| Crystal | Space group | Case | Theory | V/N [Å³/atom] | measured |
|---|---|---|---|---|---|
| hexagonal Mo | No. 194 | - | DFT (PBEsol) | 16 | Mo (Im-3m): volume = 15.58 Å³/atom (diffraction) |
| CsHgBr3 | Pm-3m | - | LAK | 37 | volume = 38.42 Å³/atom (diffraction) |
| Mg3ZnGe2O8 | R-3m | - | DFT (PBEsol) | 10 | - |
| In2PBi | R3m | - | PET-MAD-S 1.6 (machine-learned potential) | 32 | - |
| In3AlGa2N6 | P31m | -1.5% uniaxial strain along [0001] | DFT (PBEsol) | 13 | - |
| orthorhombic NbTa5C6 | No. 47 | -3% biaxial strain in the (001) plane | CHGNet 0.3.0 (machine-learned potential) | 11 | - |
| rhombohedral Zn2AsBr | No. 160 | +1.5% uniaxial strain along [11-20] | PET-OMAD-S (machine-learned potential) | 25 | - |
| Sn3SiC4 | P-43m | +0.75% biaxial strain in the (001) plane | PET-OMAD-S (machine-learned potential) | 14 | - |